{"formula": "RbLiSn2Te3", "sg": "R3m", "xc": "r2SCAN+rVV10", "ΔE_f [eV/atom]": -0.7}
{"formula": "RuPdP6", "sg": "C2/m", "xc": "r²SCAN", "ΔE_f [eV/atom]": -0.5}
{"formula": "KAuPo", "sg": "Pmma", "xc": "GGA-PBEsol", "ΔE_f [eV/atom]": -0.4}
{"formula": "NaCo(CO3)2", "sg": "P-3", "xc": "r²SCAN", "ΔE_f [eV/atom]": -1.5}
{"formula": "Cs2HfO3", "sg": "Cmcm", "xc": "r2SCAN+rVV10", "ΔE_f [eV/atom]": -2.7}
{"formula": "LiInSe", "sg": "Aem2", "xc": "r²SCAN", "ΔE_f [eV/atom]": -0.8}
{"formula": "CsZr2Te6", "sg": "Immm", "xc": "LDA", "ΔE_f [eV/atom]": -0.9}
{"formula": "ZnGeTeO6", "sg": "P312", "xc": "GGA-PBE", "ΔE_f [eV/atom]": -1.2}
{"formula": "Zn4SCl6", "sg": "F-43m", "xc": "r2SCAN+rVV10", "ΔE_f [eV/atom]": -1.3}
{"formula": "Bi2ZnTiO6", "sg": "R3", "xc": "r²SCAN", "ΔE_f [eV/atom]": -2.0}
{"formula": "rammelsbergite (NiAs2)", "xc": "GGA-PBEsol", "ΔE_f [eV/atom]": -0.3}
{"formula": "KNi3Bi4As", "sg": "P6/mmm", "xc": "r²SCAN", "ΔE_f [eV/atom]": 0.0}
{"formula": "ThCoBi", "sg": "F-43m", "xc": "r2SCAN+rVV10", "ΔE_f [eV/atom]": -0.4}
{"formula": "tetradymite-type Bi2Te2Se", "sg": "R-3m", "xc": "rVV10", "ΔE_f [eV/atom]": -0.3, "experiment": "formation enthalpy = -102 kJ/mol (at 298 K, by electromotive force measurements)"}
{"formula": "TlTe2", "sg": "I4/mmm", "xc": "r²SCAN", "ΔE_f [eV/atom]": -0.1}
{"formula": "Nb4C2PBr2", "sg": "R3m", "xc": "r2SCAN+rVV10", "ΔE_f [eV/atom]": -0.9}
{"formula": "ZrBr", "sg": "R-3m", "xc": "vdW-DF3-opt2", "ΔE_f [eV/atom]": -1.0}
{"formula": "CaGaSi", "sg": "P-6m2", "xc": "r²SCAN", "ΔE_f [eV/atom]": -0.5}
{"formula": "ZrTcSb", "sg": "F-43m", "xc": "r²SCAN", "ΔE_f [eV/atom]": -0.2}
{"formula": "Sc2RuTe2", "sg": "I-42d", "xc": "r²SCAN", "ΔE_f [eV/atom]": -1.0}
{"formula": "FePSe", "sg": "P21/c", "xc": "r²SCAN", "ΔE_f [eV/atom]": -0.3}
{"formula": "HfZr2Co", "sg": "Cmcm", "xc": "r²SCAN", "ΔE_f [eV/atom]": -0.1}
{"formula": "CeRuN2H", "sg": "P4/mmm", "xc": "r²SCAN", "ΔE_f [eV/atom]": -0.7}
{"formula": "Rb2AgAuBr6", "sg": "C2/m", "xc": "r2SCAN+rVV10", "ΔE_f [eV/atom]": -1.0}